Compound & Space group & System & lab value & Method & Remark & Calculated band gap [eV] \\
\hline
Ag1 Si1 Te3 Zn1 & P2$_{1}$/c & - & - & TASK & - & 2.20 \\
Ba5Bi3 & P63/mcm & - & - & HSE06 & - & 0.15 \\
Tl2BaSnTe4 & P-421c & - & - & HSE06 & - & 0.78 \\
Mo1 Nb1 O4 & P2$_{1}$2$_{1}$2 & - & - & r2SCAN+U & - & 1.49 \\
Cu2 S4 W1 & P$\bar{4}$2c & - & Cu2 S4 W1 (I-42m): optical gap 2.1 eV (roughly, at an unstated temperature, by diffuse reflectance, on a powder) & r2SCANh & - & 2.16 \\
Ba2SrPbMn3O10 & Cmc21 & - & - & r²SCAN & - & 2.18 \\
ordered Cs$_{2}$TeSe$_{1.5}$S$_{0.5}$ & Pm & - & - & DD-RSH-CAM with spin-orbit coupling & - & 1.85 \\
Rb4Pt3S5 & P63/mcm & - & - & HSE06 & - & 2.61 \\
Al5 Cs1 Mg6 Te14 & P1 & - & - & GW (G₀W₀@r2SCAN) & - & 3.62 \\
Cu1 Hf1 S3 Tl1 & Cmcm & - & - & HSE06 & - & 1.75 \\
Bi1 F4 Sr3 & P4/mmm & - & - & r²SCAN & - & 0.00 \\
F5 Hf1 O1 Y1 & Pmc2$_{1}$ & - & - & r²SCAN & - & 5.40 \\
Cu1 S3 Tl1 Zr1 & Cmcm & - & - & HSE06 & - & 1.55 \\
Sc2Zr2GeO6(BO3)2 & C2 & - & - & HSE06 & - & 5.15 \\
ordered Mg$_{0.75}$Hg$_{0.25}$Se & P$\bar{4}$3m & - & - & DD-RSH-CAM with spin-orbit coupling & - & 2.90 \\
Co4 Cu1 Ni3 & I4/mmm & - & - & r²SCAN & - & 0.00 \\
B1 Bi3 O9 Te1 & P6$_{3}$ & - & - & HSE06 & - & 4.12 \\
Bi1 Na1 Pb1 Se3 & Imm2 & - & - & HSE06 & - & 0.66 \\
As1 Bi1 Pb1 S1 & R3m & - & - & rev-vdW-DF2 & without spin-orbit coupling & 0.24 \\
Ba11Zr5Sb6O33 & R3m & - & - & HSE06 & - & 2.98 \\
B1 C4 P1 Si4 & R3m & start: HSE06 & - & GW (G₀W₀@HSE06) & - & 2.12 \\
Ba5B4O10F2 & C2/c & - & - & r²SCAN & - & 5.29 \\
Mo2 N3 Na1 & P6$_{3}$/mmc & - & - & r2SCAN+rVV10 & - & 0.00 \\
beta-VO(PO$_{4}$) & Pnma & - & - & HSE06 & - & 3.42 \\